C15 NbCr2 in Fd-3m by vdW-DF-cx → K0 255 GPa [measured: bulk modulus = 229.4 GPa (experiment quoted from Chu et al. 1995)]
skutterudite CeOs4P12 by r2SCAN → K0 188 GPa [measured: bulk modulus = 150 GPa (filled skutterudite, LaFe4P12 type, x-ray diffraction)]
rock-salt TiC by r2SCAN+D3 → K0 271 GPa [measured: bulk modulus = 242 GPa (cubic, polycrystal, 293 K)]
NaCl-type BaO by PBEsol, Reuss's bound at 300 K, on the crystal relaxed again in that → K0 73 GPa [measured: bulk modulus = 74.06 GPa (298 K, isothermal)]
rock-salt HfC in Fm-3m by HSE06 → K0 248 GPa [measured: bulk modulus = 241 GPa (298 K)]
2H-MoSe2 in P63/mmc by PBE+D3, Reuss's bound, as under hydrostatic pressure → K0 47 GPa [measured: bulk modulus = 45.7 GPa]
TiOCl in Pmmn by LDA → K0 46 GPa [measured: bulk modulus = 31 GPa (orthorhombic layered oxyhalide, ambient-pressure phase, 300 K, synchrotron x-ray powder diffraction)]
natalyite (NaVSi2O6) by r2SCAN0 → K0 134 GPa [measured: bulk modulus = 114.7 GPa (single crystal, single-crystal XRD in diamond-anvil cell to 11 GPa)]
c-Hf3N4 by vdW-DF-cx → K0 260 GPa [measured: bulk modulus = 227 GPa (powder, compression measurements)]
sperrylite (PtAs2) by revPBE → K0 130 GPa [measured: bulk modulus = 224 GPa (cubic pyrite, powder, synchrotron X-ray diffraction in diamond anvil cell)]
Fe7C3 in Pnma by PBEsol → K0 268 GPa [measured: Fe7C3 (hexagonal, ferromagnetic, P63mc): bulk modulus = 186 GPa (300 K, powder XRD in diamond-anvil cell)]
Os in P63/mmc by vdW-DF3-opt2 → K0 416 GPa [measured: bulk modulus = 405.2 GPa (300 K)]
rhombohedral Sb in R-3m by r2SCAN+D3 → K0 40 GPa [measured: bulk modulus = 39.8 GPa]
half-Heusler HfNiSn in F-43m by HSEsol → K0 148 GPa
tantalum aluminum carbide (Ta4AlC3) in P63/mmc by PBEsol, Reuss's bound at 300 K, on the crystal relaxed again in that → K0 242 GPa [measured: bulk modulus = 261 GPa (high-pressure X-ray diffraction)]
B1 RbCl by PET-OMat, Reuss's bound at 300 K, on a structure that the potential relaxed and DFT didn't → K0 12 GPa [measured: bulk modulus = 15.6 GPa (rocksalt, 293 K)]